DFT results

When CaMgHg2Al2 [P-3m1] is calculated with SevenNet-0 (machine-learned potential), the softest optical mode frequency at q = 0 (negative if unstable) is 43.94 cm⁻¹.
We ran DFT-PBEsol on monoclinic ordered HfSn0.5Si0.5O4 [P2/m] and found that its average electron effective mass is 0.45 m_0.
When trigonal ordered Ga0.5Al0.5Se0.875S0.125 [P3m1] is calculated with mBEEF, the harmonic average of the effective mass of holes over crystal directions is 0.768 m_0.
We ran DFT (LDA) on orthorhombic TaP [Cmcm] (biaxially strained by +2% in the (001) plane) and found that its calculated band-gap energy is 0.00 eV. Experiment gives unstrained TaP (I41md) a band gap of 0 eV (metallic, no gap).
When tetragonal Ta3TiMo2Pt2 [I4mm] is calculated with DFT-HSE06, the average volume per atom is 16.3 Å³ per atom.
We ran PBEsol+SOC on orthorhombic MnCoC2 [Amm2] (at 6 GPa) and found that its calculated band-gap energy is 0.00 eV.
When triclinic C26H10F2N4S2 [P-1] (at 1 GPa) is calculated with r2SCAN+D3(BJ), the average electron effective mass is 1.11 m_0.
When monoclinic Ta2Ni7 [C2/m] is calculated with DFT-PBEsol, the heat of formation is -0.33 eV atom⁻¹.
We ran DFT-r2SCAN on Bi4Ta2O11 [P-1] and found that its heat of formation is -2.13 eV atom⁻¹.
When cubic Mg4Ta4FeRu3Ni4 [P-43m] is calculated with PET-OMat-S (machine-learned potential), the bulk modulus B_0 is 168 GPa.
We ran DFT (LDA) on tetragonal CrFe2AuN [P4/mmm] and found that its net magnetization is 1.18 μ_B/atom.
We ran DFT (LDA) on hexagonal Fe3Sn2Ge [P6/mmm] (120° magnetically ordered state) and found that its net magnetization is 0.00 μ_B/atom.
We ran SevenNet-0 (machine-learned potential) on tetragonal TiPtNiHg [I-4m2] (remark: doubtful: it relaxed to a cell whose proportions differ from the given one's by over 8%) and found that its softest optical mode frequency at q = 0 (negative if unstable) is 94.70 cm⁻¹.
When rhombohedral Ti3Si4C7 [R3m] is calculated with DFT-r2SCAN, the harmonic average of the effective mass of holes over crystal directions is 0.746 m_0.
We ran rev-vdW-DF2 on Pb3As2O8 [C2/m] (remark: doubtful: it relaxed to a cell whose proportions differ from the given one's by over 8%) and found that its heat of formation is -1.43 eV atom⁻¹. Measurements on Pb3As2O8 (P21/c) find a formation enthalpy of -1.4193 eV/atom (298 K).
We ran DFT-r2SCAN on L10 FeNi (-2.4% uniaxial strain parallel to [001]) and found that its net magnetization is 1.74 μ_B/atom. In the lab, unstrained Fe0.5Ni0.5 (alloy, Fm-3m) shows a saturation moment per atom of 1.56 μB (single crystal, 300 K, disordered, volume magnetization).
When monoclinic Zn2CdPb4STe6 [Cm] is calculated with PET-MAD-S 1.6 (machine-learned potential), the Hill shear modulus is 9.32 GPa, the Young's modulus (Voigt–Reuss–Hill average) is 24.60 GPa, the ν (Hill average) is 0.319, the polycrystalline P-wave velocity is 2.299 km/s, the polycrystalline shear wave velocity is 1.184 km/s and the Debye temperature Θ_D from the average sound velocity is 122.7 K.
When orthorhombic Ti4C3O [Cmmm] is calculated with PBEsol+U, the calculated band-gap energy is 0.00 eV.
We ran DFT-r2SCAN on tetragonal CoNiAl2 [P4/mmm] and found that its near-Fermi-level density of states (DOS, window half-width ≈ 0.2 eV) is 0.502 states/eV per atom and its average electron speed at the Fermi level is 4.102 10⁵ m/s.
We ran DFT-HSE06 on tetragonal Ca4PSe2Cl [I4/mmm] and found that its mass density is 3.102 g/cm³, its mean NN distance is 2.870 Å, its unit-cell parameter a is 5.848 Å, its c-axis lattice parameter is 12.04 Å and its average nearest-neighbor distance at the 6-coordinate P site is 2.874 Å.
When orthorhombic ordered GaP0.25As0.25Sb0.5 [Amm2] (at 1 GPa) is calculated with DFT-PBEsol (remark: doubtful: the gap is so narrow that the bands may be crossed or inverted), the calculated E_g^dir is 0.018 eV.
When MgCdZn2Se2S2 [Cm] is calculated with PET-OMat-S+D3(BJ) (machine-learned potential), the bulk modulus B_0 is 59 GPa.
When orthorhombic Sr2InBi5 [Cmmm] is calculated with rVV10, the heat of formation is -0.43 eV atom⁻¹.
When monoclinic CaGe4O9 [C2] ((010) plane strained biaxially by +1%, remaining dimensions unchanged) is calculated with DFT-r2SCAN, the mean NN distance is 1.813 Å, the shortest bond length from O to its first coordination sphere is 1.749 Å and the maximum first-shell bond length around oxygen is 1.930 Å.
When tetragonal YSb2O4Cl [P4/mmm] is calculated with DFT-r2SCAN, the bulk modulus B_0 is 84 GPa.
When Pd2Si [Fm-3m] is calculated with DFT-PBEsol, the average volume per atom is 15.1 Å³ per atom. Measurements on Pd2Si (P-62m) find a volume of 13.94 Å³/atom (diffraction).
When Mg5Hg2Se7 [R3m] is calculated with PBEsol+D3, the average electron effective mass is 0.10 m_0.
When tetragonal GdPtSi [I41md] is calculated with DFT-PBEsol, the net magnetization is 2.37 μ_B/atom.
We ran GFN1-xTB (tight binding) on monoclinic ZrS3 [P21/m] (-2.25% uniaxial strain parallel to [001]) (remark: doubtful: it relaxed to a cell whose proportions differ from the given one's by over 8%) and found that its average volume per atom is 18.8 Å³ per atom.
When FeCo4Ni2 [R3m] is calculated with SevenNet-0 (machine-learned potential), the heat of formation is 0.03 eV atom⁻¹.
When cubic TaIr7 [Fm-3m] is calculated with DFT-PBEsol, the near-Fermi-level density of states (DOS, window half-width ≈ 0.2 eV) is 0.786 states/eV per atom.
When trigonal Sc3NiZn2 [P-3m1] is calculated with DFT-r2SCAN, the mass density is 5.128 g/cm³, the mean NN distance is 2.810 Å, the unit-cell parameter a is 4.620 Å, the c-axis lattice parameter is 5.680 Å and the average nearest-neighbor distance at the 8-coordinate Ni site is 2.816 Å.